First-principles data

formula; space group; system; functional; remark; result; measured
tetragonal GaNi4La2Si3; P-4m2, #115; -; MACE-MPA-0 (machine-learned potential); -; formation energy -0.75 eV per atom; -
monoclinic Ag4Pt4ScY3; Cm, #8; -; GGA-PBEsol; -; V/N 19.2 Å³/atom; -
gamma-MoC; P-6m2, #187; biaxially strained by -0.75% in the (0001) plane; r²SCAN; -; strain component in the direction normal to (0001) 0.283 %; -
monoclinic MgSn2Pb3S6; C2/m, #12; -; PBEsol0; -; calculated band gap 0.94 eV; -
Pt2Ni2GeSi3; Pm; -; MACE-MPA-0 (machine-learned potential); -; "G_H 66.97 GPa; Hill Young's modulus E_H 176.2 GPa; ν_H 0.315; longitudinal sound velocity v_l (polycrystalline) 5.033 km s⁻¹; aggregate shear-wave velocity V_S 2.614 km s⁻¹; Debye temperature derived from elastic moduli 360.8 K"; -
InMnVF6; P-31c; -; MS-B86bl; -; calculated band gap 0.91 eV; -
monoclinic La6Sb3PSe2; C2/m, #12; lattice parameters set to La6As3PSe2 values; GGA-PBEsol; -; B_0 94 GPa; -
monoclinic C8H7SbTe2; P21, #4; biaxially strained by -0.5% in the (001) plane; rVV10; doubtful: the cell isn't fully relaxed; calculated band gap 0.57 eV; -
trigonal HfW2S2Se4; P3m1, #156; -; HSE06+D3(BJ); -; calculated band gap 0.00 eV; -
monoclinic IrFeNb4Ta2; Pm, #6; -; GGA-PBEsol; -; mean density of states in a window of roughly ±0.2 eV centred on E_F 0.654 states/eV per atom; -
IrCo4Ni3; P3m1; -; vdW-DF; -; total magnetic moment per atom 1.08 μ_B/atom; -
rhombohedral CdSe; R3m, #160; -; N12; -; V/N 28.5 Å³/atom; CdSe (P63mc): volume 28.05 Å³/atom (diffraction)
orthorhombic ordered CdS0.5Se0.5; Fddd, #70; -; HSE; -; V/N 21.7 Å³/atom; -
pyrochlore Sn2Gd2O7; -; applied [110]–[001] shear of +5.4%; HSE; -; total magnetic moment per atom 1.27 μ_B/atom; -
hexagonal Hg3Ca3As2Sb; P-62m, #189; -; LAK; -; calculated band gap 0.00 eV; -
monoclinic MgSr3Ba4Si4; Pm, #6; -; evGW0@r²SCAN; -; calculated band gap 0.30 eV; -
orthorhombic Co10VTa5; Immm, #71; -; r²SCAN; doubtful: it relaxed to a cell whose proportions differ from the given one's by over 8%; "mean density of states in a window of roughly ±0.4 eV centred on E_F 0.562 states/eV per atom; spin polarization near the Fermi level 38.28 %; largest on-site spin moment 1.628 μB"; -
SrPdBi2O6; R3; -; MACE-MPA-0 (machine-learned potential); doubtful: the cell is unstable against strain in DFT; "elastic modulus C44 33.46 GPa; ν_H 0.412; longitudinal sound velocity v_l (polycrystalline) 3.905 km s⁻¹; aggregate shear-wave velocity V_S 1.509 km s⁻¹; Debye temperature derived from elastic moduli 204.3 K"; -
cubic SnCo7; Fm-3m, #225; -; GGA-PBEsol; -; total magnetic moment per atom 1.22 μ_B/atom; -
LaZnSi; P-6m2; -; LDA; -; "elastic modulus C13 47.37 GPa; elastic modulus C33 128.8 GPa; elastic modulus C44 67.87 GPa; ν_H 0.201; longitudinal sound velocity v_l (polycrystalline) 5.329 km s⁻¹; aggregate shear-wave velocity V_S 3.260 km s⁻¹"; -
MgIr2Sn2; Pmmn; -; r²SCAN; -; "aggregate shear-wave velocity V_S 2.276 km s⁻¹; Debye temperature derived from elastic moduli 285.2 K"; -
FePd2Ni; P2/m; -; revTPSS; -; total magnetic moment per atom 1.11 μ_B/atom; -
rhombohedral Mo6US8; R-3, #148; -; GGA-PBEsol; -; formation energy -0.90 eV per atom; -
Cu3Ge; P63/mmc; -; GGA-PBEsol; -; formation energy -0.04 eV per atom; -